Calculated properties

We ran DFT-r2SCAN on rhombohedral BiGdO3 (R-3) and found that its calculated bandgap energy is 3.13 eV. When BiGdO3 (fluorite-type cubic, Fm-3m) is measured, the band gap is 2.25 eV (powder, UV-Vis diffuse reflectance). When CuCd2InSe4 (I-42m) is calculated with DFT-HSE06, the calculated bandgap energy is 1.01 eV. When CuCd2InSe4 (alloy, F-43m) is measured, the band gap is 1.05 eV. We ran DFT-HSE06 on orthorhombic ZrScNaO4 (Pmc2_1) and found that its calculated bandgap energy is 5.47 eV. We ran DFT-HSE06 on monoclinic Y2P4O13 (C2/c) and found that its calculated bandgap energy is 7.32 eV. When Ca3P4 (Fdd2) is calculated with DFT-HSE06, the calculated bandgap energy is 1.44 eV. When α-As2Se3 is calculated with DFT-HSE06, the calculated bandgap energy is 2.00 eV. In experiments on it, the band gap is 1.8 eV. When Na3AlAs2 (Ibam) is calculated with DFT-HSE06, the calculated bandgap energy is 1.64 eV. We ran r²SCAN+U+rVV10 on monoclinic CrReOF5·4H2O (P2_1) and found that its calculated bandgap energy is 0.96 eV. When rhombohedral AlGeTe (R-3m) is calculated with vdW-DF-cx, the calculated bandgap energy is 0.46 eV. We ran DFT-HSE06 on tolovkite (IrSbS) and found that its calculated bandgap energy is 2.21 eV. When tetragonal SnAlCuSe4 (I-4) is calculated with DD-r²SCANH with spin-orbit coupling, the calculated bandgap energy is 1.58 eV. Experiment gives SnAlCuSe4 (tetragonal) a band gap of 1.9 eV. When alpha-PbO2-type GeO2 (Pbcn) is calculated with DFT-HSE06, the calculated bandgap energy is 3.98 eV. When GeO2 (rutile, P42/mnm) is measured, the band gap is 4.68 eV (10 K, optical absorption).